formula  symmetry  case  functional  remark  result  experimental value
Au2SiS3  Cc, #9  -  DFT (PBE)  -  density ρ 5.298 g/cc; mean nearest-neighbour distance 2.215 angstrom; unit-cell parameter a 7.140 angstrom; b 15.09 angstrom; lattice constant c 6.033 angstrom; lattice parameter β (conventional cell) 91.39 degrees  -
ordered InP0.25As0.5Sb0.25  Aem2, #39  -  DFT (PBE)  -  formation energy per atom -0.19 eV atom⁻¹  -
SiC  Cm  -  DFT (PBEsol)  -  DOS within ~0.2 eV of E_F 0.114 states/eV per atom  -
MnNi5O8  F-43m  -  r2SCAN meta-GGA  -  largest local spin magnetic moment μ_spin 3.570 μB  -
VCu4In intermetallic  P63mc, #186  -  DFT (PBE)  -  average volume per atom 14.2 Å3/atom  -
SnCuO2  P4mm  -  PBE+D3(BJ)  -  DOS within ~0.2 eV of E_F 0.461 states/eV per atom; average v_F 3.224 10⁵ m/s  -
ordered Zr0.5Ti0.5N  P4/mmm, #123  +1.5% biaxial strain parallel to (100)  MACE-MPA-0 (machine-learned potential)  -  energy relative to the unstrained structure 6.763 meV per atom; ⟨σ_∥⟩ (tension positive) 6.442 GPa  -
FeNbO2Se2  Cmmm, #65  constrained to the AlNbO2Se2 lattice  DFT (PBEsol)  doubtful  DOS within ~0.2 eV of E_F 0.559 states/eV per atom  -
B1 hafnium mononitride  -  constrained to the ScN lattice  TPSS  -  DOS within ~0.2 eV of E_F 0.304 states/eV per atom; average v_F 10.86 10⁵ m/s  -
hafnium zirconium selenide (Hf2ZrSe6)  P-3m1, #164  +1.6% biaxial strain parallel to (0001)  DFT-LDA  doubtful: the gap is so narrow that the bands may be crossed or inverted  calculated E_g^dir 0.808 eV  -
magnesium aluminum oxide  R3m, #160  -  SevenNet-0 (machine-learned potential)  -  isotropic shear modulus μ (Hill approximation) 93.40 GPa; aggregate Young's modulus Y (VRH) 238.2 GPa; energy difference ΔE with respect to the Imma phase 3.72 meV per atom  MgAl2O4 (Fd-3m): Young's modulus = 273 GPa (ceramic); MgAl2O4 (spinel, Fd-3m): shear modulus = 108.3 GPa (298 K)
barium hafnium titanium oxide (Ba3HfTi2O9)  P4/mmm, #123  under 9 GPa pressure  DFT (PBEsol)  -  calculated energy gap 1.84 eV  -
TiMoN2  P-6m2  +1.6% biaxial strain in the (0001) plane, other dimensions held  LAK  -  DOS within ~0.2 eV of E_F 0.275 states/eV per atom; average v_F 2.076 10⁵ m/s  -
TaRu3  Pm-3m  +1% uniaxial strain along [110]  r2SCAN meta-GGA  -  average volume per atom 14.6 Å3/atom  -
lanthanum hafnium nitride (LaHfN2)  P4/mmm, #123  -  DFT (PBE)  doubtful: it includes the strain energy of another functional's geometry  formation energy per atom -1.17 eV atom⁻¹  -
ordered AlAs0.25Sb0.75  R3m, #160  +1% biaxial strain parallel to (0001)  DFT (PBEsol)  -  strain along the (0001) plane normal -0.553 %  -
strontium ruthenium tin oxide (Sr2RuSnO6)  P4/mmm, #123  under 2 GPa pressure  DFT (PBE)  not the ground state  average volume per atom 13.0 Å3/atom  -
hafnium vanadium titanium oxide (HfVTi2O8)  Cmm2, #35  -  DFT (PBEsol)  -  formation energy per atom -3.05 eV atom⁻¹  -
tungsten silicide (W3Si)  P42/nbc, #133  -  r2SCAN meta-GGA  -  density ρ 16.10 g/cc; mean nearest-neighbour distance 2.519 angstrom; unit-cell parameter a 9.875 angstrom; lattice constant c 4.905 angstrom; mean radius of the first coordination shell around the tungsten site 2.877 angstrom  W3Si (Pm-3n): density = 16.2 g/cm³ (X-ray)
vanadium niobium nitride (VNb2N3)  P-3m1, #164  constrained to the TiNb2N3 lattice  DFT (PBE)  -  calculated energy gap 0.00 eV  -
scandium indium gallium oxide (ScInGa2O6)  R3, #146  -  DFT (PBE)  doubtful  orientationally averaged effective hole mass (harmonic average) 1.897 m0  -
titanium vanadium oxide (TiVO4)  Cmmm, #65  +1% biaxial strain parallel to (010)  PET-OMat-S (machine-learned potential)  -  average volume per atom 10.7 Å3/atom  -
ordered Hf0.5Zr0.5VW  Pmma, #51  -  PET-OMAD-S (machine-learned potential)  without LO-TO splitting  highest Γ-point phonon frequency 325 cm^-1  -
ordered In0.5Al0.5Te  R-3m, #166  uniaxial strain ∥ [11-20]: -1.2%  DFT (PBEsol)  -  DOS within ~0.2 eV of E_F 0.235 states/eV per atom; average v_F 7.015 10⁵ m/s; energy relative to the unstrained structure 0.568 meV per atom; uniaxial normal stress (compression negative) -0.484 GPa  -
yttrium orthoniobate  P21, #4  -3% biaxial strain parallel to (001)  TPSS  -  orientationally averaged effective hole mass (harmonic average) 1.827 m0; energy relative to the unstrained structure 22.79 meV per atom; ⟨σ_∥⟩ (tension positive) -9.923 GPa  -
Co2CuAl2 intermetallic  R-3m, #166  -1.2% biaxial strain parallel to (0001)  PET-OMat-S (machine-learned potential)  -  average volume per atom 12.4 Å3/atom  -
tantalum niobium carbide (Ta6NbC7)  R-3m, #166  -  LAK  -  calculated energy gap 0.00 eV  -
lead zinc mercury telluride (PbZnHgTe3)  Imm2, #44  -  r2SCAN meta-GGA  -  formation energy per atom -0.29 eV atom⁻¹  -
lithium gold rhenium oxide (LiAuRe2O8)  I-4, #82  -  DFT (PBE)  doubtful  orientationally averaged effective hole mass (harmonic average) 2.073 m0  -
titanium(IV) selenide  P42/nmc, #137  -  DFT-LDA  -  DOS within ~0.2 eV of E_F 0.475 states/eV per atom  -
demicheleite-(I) (bismuth sulfide iodide)  Pnma, #62  -  PBE0@PBE  -  calculated E_g^dir 3.121 eV  smallest direct gap = 1.63 eV (room-temperature photoluminescence peak)
CsKTeCl6  F-43m, #216  under uniaxial strain of +2% in the [110] direction, other dimensions fixed  PET-MAD-S 1.6 (machine-learned potential)  -  energy relative to the unstrained structure 0.775 meV per atom; uniaxial normal stress (compression negative) 0.392 GPa  -